DFT results

compound	space group	system	functional	remark	result	experimental value
half-Heusler LuNiSb	F-43m, cubic	biaxially strained by +2.4% in the (111) plane	DFT (PBEsol)	-	volume 20.3 Å³/atom	unstrained LuNiSb (F-43m): volume = 20.04 Å³/atom (diffraction)
Hf1 N2 Ta1	P-6m2, hexagonal	uniaxial [0001] strain of +1%	DFT (PBEsol)	without LO-TO splitting	highest Γ-point phonon frequency 650 cm^-1	-
Ge1 P2 Zn1	I-42d, tetragonal	fixed CdGeP2 cell	HSE06@PBE	-	theoretical E_g 1.33 eV	unstrained Ge1 P2 Zn1 (chalcopyrite, I-42d): band gap = 2.2 eV (0 K, direct)
Pb2 Si3	Cm, monoclinic	-	DFT (PBEsol)	-	volume 27.1 Å³/atom	-